Computed values

According to DFT (r2SCAN), GaAl3P2Sb2 (R3m) (remark: without LO-TO splitting) has a highest phonon wavenumber at q = 0 (without LO–TO splitting) of 436 1/cm.

At the PET-OMat-S (machine-learned potential) level, SnPb5Te6 (P-31m, trigonal) (remark: without LO-TO splitting) shows a highest phonon wavenumber at q = 0 (without LO–TO splitting) of 106 1/cm.

According to DFT-PBEsol, α-tin monosulfide (at a pressure of 1.5 GPa) (remark: without LO-TO splitting) has a highest phonon wavenumber at q = 0 (without LO–TO splitting) of 279 1/cm.

According to PET-OMAD-S (machine-learned potential), Hg3Sn2Se4Te (R3m, rhombohedral) (remark: without LO-TO splitting) has a highest phonon wavenumber at q = 0 (without LO–TO splitting) of 146 1/cm.

At the DFT-PBEsol level, Cu2ZnGeSe3Te (Cm, monoclinic) (remark: without LO-TO splitting) shows a highest phonon wavenumber at q = 0 (without LO–TO splitting) of 250 1/cm.

According to MACE-MPA-0 (machine-learned potential), Zr4GaSi (I422, tetragonal) (remark: without LO-TO splitting) has a highest phonon wavenumber at q = 0 (without LO–TO splitting) of 226 1/cm.

According to DFT-PBEsol, KSmSe2 (R-3m, rhombohedral) (at a pressure of 1.5 GPa) (remark: without LO-TO splitting) has a highest phonon wavenumber at q = 0 (without LO–TO splitting) of 166 1/cm.

At the DFT (r2SCAN) level, NaCoO2 (P4/nmm) (remark: not the ground state; doubtful: two programs disagree under PBEsol; without LO-TO splitting) shows a highest phonon wavenumber at q = 0 (without LO–TO splitting) of 806 1/cm. In the lab, NaCoO2 (alpha, three-layer hexagonal cell, R-3m) shows a highest zone-centre phonon of 586.4 cm⁻¹ (powder, 300 K, Raman).

According to DFT (r2SCAN), Cs2MoOBr5 (I4mm) (remark: without LO-TO splitting) has a highest phonon wavenumber at q = 0 (without LO–TO splitting) of 978 1/cm.

At the DFT (r2SCAN) level, AgCu8 (I4/mmm) (remark: without LO-TO splitting) shows a highest phonon wavenumber at q = 0 (without LO–TO splitting) of 230 1/cm.

According to DFT (r2SCAN), tetragonal zircon bismuth vanadate (I4_1/amd, tetragonal) (under uniaxial strain of +4.5% in the [001] direction) (remark: without LO-TO splitting) has a highest phonon wavenumber at q = 0 (without LO–TO splitting) of 870 1/cm. Experiment gives unstrained BiVO4 (I41/amd) a highest zone-centre phonon of 858 cm⁻¹ (Raman).

According to r²SCAN+D3(BJ), H2HgNCl (Pmma, orthorhombic) (under uniaxial strain of -0.5% in the [010] direction) (remark: without LO-TO splitting) has a highest phonon wavenumber at q = 0 (without LO–TO splitting) of 3368 1/cm.